{"formula": "titanium disulfide (TiS2)", "sg": "P-3m1", "xc": "LDA", "volume [Å³ per atom]": 17.4, "measured": "volume 19.14 Å³/atom (diffraction)"}
{"formula": "TaReSi4", "sg": "C2/m", "xc": "PET-OMAD-S (machine-learned potential)", "energy of formation [eV per atom]": -0.46}
{"formula": "silver (Ag)", "sg": "R-3m", "case": "(0001) facet, 4.9 Å slab", "xc": "PBE", "surface energy [J/m²]": 0.72, "measured": "Ag (Fm-3m): mean surface energy 1.14 J/m² (crystal-vapour)"}
{"formula": "sodium yttrium sulfide (NaYS2)", "sg": "R-3m", "xc": "PET-OMat-S (machine-learned potential)", "energy of formation [eV per atom]": -1.87}